Computed values

| Formula | Space group | System | expt. | Functional | Remark | Result |
|---|---|---|---|---|---|---|
| bare Ru(0001) versus amorphous SiO2 with 4.1 OH per nm² | - | initial uptake of tricarbonyl(1,3-cyclohexadiene)ruthenium after the inhibitor butanal (100 Pa; a layer with a one-molecule gap in each cell wherever it stays), precursor at 10 Pa | - | transition-state theory on rev-vdW-DF2//r2SCAN+rVV10 (no better than guessing on published processes) | this method missed its lab check on sticking probabilities; first steps on ideal surfaces, not a film's selectivity; one patch of a glass that a learned potential made; the limits are for a further step that takes 1 s or no time; the slab has a lower form; this approach missed its lab check on selectivity; uptake on Ru(0001) may be too high; uptake on SiO2 may be too low | lower bound on the uptake rate on Ru(0001) relative to that on SiO₂ at 150 °C, as log10 -3.3; lower bound on the uptake rate on Ru(0001) relative to that on SiO₂ at 250 °C, as log10 -3.1; lower bound on the uptake rate on Ru(0001) relative to that on SiO₂ at 350 °C, as log10 -3.0; upper bound of log_10(r_Ru(0001)/r_SiO₂), r = uptake rate, at 150 °C 6.0; upper bound of log_10(r_Ru(0001)/r_SiO₂), r = uptake rate, at 250 °C 6.2; upper bound of log_10(r_Ru(0001)/r_SiO₂), r = uptake rate, at 350 °C 4.7 |
| bond-breaking step MoF₂* → MoF* + F* on carbon-precovered molybdenum (110), 10.7 C nm⁻² | - | cell cross-section 1.12 nm^2 | - | optB88-vdW//rev-vdW-DF2 | the same calculation in rev-vdW-DF2 missed its lab check on clean surfaces' barriers; the surface itself rearranges; the layer rearranges into a higher form than its reference, and a lower one may exist; the layer has a lower arrangement that the search missed; may include a further rebuilding of the surface; the saddle is mainly another motion than the bond's breaking | activation energy from the adsorbed reactant 0.54 eV |
| RP-structured Ca₂ZrO₄ | - | Pbca (No. 61), (001) film strained biaxially by -2%, axes of the Ruddlesden-Popper aristotype cell, a ≤ b | - | GGA-PBEsol | not checked against measurements | lattice constant a 3.961 Å; unit-cell dimension b 3.961 Å; c-axis lattice constant 12.001 Å; cell volume divided by the number of formula units 94.16 Å3; average bond angle at anions shared by neighboring octahedra 145.0 ° |
| low quartz (SiO₂) | - | tin on the silicon site neighboring carbon on the oxygen site, charge +1, spin 1/2, about C1 symmetry, nucleus: C with 2 O at 1.36 to 1.42 Å and 1 Si at 1.97 Å, part of the defect and with the most spin | - | PBEsol on HSE06 geometries | this charge is never the stable one | ¹³C Fermi contact term a 147 MHz; axial component b of the carbon-13 hyperfine tensor (A∥ = a + 2b) 70.4 MHz; net unpaired spin inside the atomic Voronoi polyhedron 0.664 electrons |
| interstitial Bi atom in organosilicate glass (SiCOH) with CH3:Si = 1:1 | - | charge state q = +2, electron chemical potential at midgap, average over the cells' most stable sites | - | r2SCAN meta-GGA | not checked against measurements; the glass is a bond-switching model | solution energy relative to bulk Bi 5.64 eV; solution energy relative to an isolated Bi atom 3.36 eV |
| clean W(110) surface | - | Mo(CO)6 adsorbed on a full inhibitor layer of aniline (bound by aniline → C6H6N* + ½ H2; 2.0 per nm²), less one molecule per cell,, surface cell area 1.48 nm², p = 10 Pa | - | transition-state theory on r2SCAN+rVV10 | not checked against measurements; the adsorbed molecule has taken so much charge that it has all but reacted; with estimated vibrations | log10 of the equilibrium fractional coverage by the intact molecule at 250 °C, ignoring reactions 0.0 |
| TiO₂ in the rutile structure | - | (111) film at -3% biaxial strain, space group Cm, the ideal rutile cell's axes a ≤ b | - | GGA-PBEsol | the same calculation in r2SCAN+rVV10 missed its lab check; functionals disagree on how polar it is; the cell is polar, so this may be a frozen ferroelectric's response; r2SCAN+rVV10 missed a lab check of how strain shifts anatase's soft mode; undoped rutile TiO2 comes out much too soft | soft phonon frequency for polarization along a 149 cm-1; soft-mode frequency along the b axis 149 cm-1; soft TO mode frequency for E ∥ c 181 cm-1; a-axis soft-mode contribution normalized to the a-axis ionic dielectric constant 0.57; soft-mode fraction of the ionic dielectric constant along b 0.57; relative weight of the soft mode in the phonon part of the permittivity (E ∥ c) 0.92 |
| Cl-atom loss on electron ionization of gaseous MoFCl₄ (products: MoFCl₃⁺ + Cl + 2 e⁻) | - | - | - | CCSD(T)//ωB97X-D3(BJ) | not checked against measurements; some of this molecule's thresholds have a large triples correction | 0 K thermochemical threshold energy 11.03 eV |
| LaSi₂ | No. 141 | interstitial oxygen atom | - | r2SCAN + defect scattering theory | not checked against measurements | direction-averaged residual resistivity per atomic percent in the dilute limit 13.7 μΩ cm per at.%; Δρ0,a/c in the dilute limit 12.4 μΩ cm per at.%; dilute-limit defect resistivity per at.% for current along c 16.3 μΩ cm per at.% |
| bare ruthenium(0001) versus amorphous HfO₂, OH coverage 6.7 nm⁻² | - | initial uptake of tetrakis(dimethylamido)hafnium after the inhibitor chlorotrimethylsilane (100 Pa; a full layer wherever it stays), partial pressure of the precursor: 10 Pa | - | transition-state theory on r2SCAN+rVV10 (no better than guessing on published processes) | this method missed its lab check on sticking probabilities; first steps on ideal surfaces, not a film's selectivity; one patch of a glass that a learned potential made; the limits are for a further step that takes 1 s or no time; this approach missed its lab check on selectivity; uptake on HfO2 is rough; uptake on Ru(0001) may be too high | lower bound on the uptake rate on Ru(0001) relative to that on HfO₂ at 150 °C, as log10 5.2; lower bound on the uptake rate on Ru(0001) relative to that on HfO₂ at 250 °C, as log10 6.4; upper bound of log_10(r_Ru(0001)/r_HfO₂), r = uptake rate, at 150 °C 18.2; upper bound of log_10(r_Ru(0001)/r_HfO₂), r = uptake rate, at 250 °C 17.5 |
| gaseous AlH(CF3) | - | name: hydrido(trifluoromethyl)aluminium | - | ωB97M-V//ωB97X-D3(BJ) | - | ΔE for cation relaxation from the neutral equilibrium structure to a rearranged structure -2.45 eV; ΔE_relax (anion, neutral geometry → anion geometry) -0.44 eV |
| Cd₃Y | No. 225 | - | a = 7.412 Å (diffraction) | RPBE | - | lattice constant a 7.300 Å |